Calculated properties

cubic K2TeCl6 (Fm-3m) was studied in DFT-LDA, where its volume equals 25.7 Å³ per atom. In the lab, it shows a volume of 28.96 Å³/atom (diffraction).